Calculated properties

As measured, LiLa2RuO6 (P21/c) has an ordered moment of 2.2 μB (powder, for Ru, neutron diffraction). At the DFT (r2SCAN) level, rhombohedral LiLa2RuO6 [R-3] shows a maximum local moment m_max of 1.55 μB, a saturation magnetic polarisation Js of 0.00 T and an energy change from FM to the most stable non-FM ordering of -27 meV per magnetic atom.
According to DFT (r2SCAN), tetragonal MnNi4H4 [I4/m] has a maximum local moment m_max of 3.49 μB, a saturation magnetic polarisation Js of 0.78 T, a magnitude of the spin polarization at the Fermi level of 14 % and an energy change from FM to the most stable non-FM ordering of 35.8 meV per magnetic atom.